Computed values

According to hybrid DFT (HSE06), Ba2ZrO3(O2) (Cm, #8) has a heat of formation of -2.75 eV per atom. According to r2SCAN+U, LiVO2F2 (P21/c, #14) has a heat of formation of -2.73 eV per atom. According to r2SCAN+rVV10, K2CoO2 (Ibam, #72) has a heat of formation of -1.30 eV per atom. According to DFT (r2SCAN), LiAlC (F-43m, #216) has a heat of formation of -0.20 eV per atom. At the r2SCAN+rVV10 level, cobalt(III) oxide hydroxide (Pmn21, #31) (without spin polarization) shows a heat of formation of -1.29 eV per atom. According to DFT-PBE, MgMn2Co (P4/mmm, #123) has a heat of formation of 0.26 eV per atom. According to r2SCAN+U+rVV10, MnAl2O4 spinel (Fd-3m) has a heat of formation of -3.02 eV per atom. In the lab, it shows a formation enthalpy of -2100 kJ/mol (298 K, thermochemical tables). According to DFT (r2SCAN), FePtSb4 (P2/m, #10) has a heat of formation of -0.22 eV per atom. According to r2SCANh, TaNSe (P213, #198) has a heat of formation of -0.97 eV per atom. According to DFT (r2SCAN), NaCu2S2 (P-3m1) has a heat of formation of -0.64 eV per atom. At the r2SCAN+rVV10 level, SrZrTe3 (Pnma, #62) shows a heat of formation of -1.39 eV per atom. At the DFT (r2SCAN) level, Zr3Ni4Sb4 (I-42m, #121) shows a heat of formation of -0.73 eV per atom. According to r2SCAN+U, V4O4(OH) (Cm, #8) has a heat of formation of -2.05 eV per atom. According to DFT (r2SCAN), Lu2CuPS2 (C2, #5) has a heat of formation of -1.68 eV per atom. At the r2SCAN+D4 level, Hg3O2Cl (P-1, #2) shows a heat of formation of -0.51 eV per atom. According to DFT (r2SCAN), RbMgZr2F11 (Cm) has a heat of formation of -3.90 eV per atom.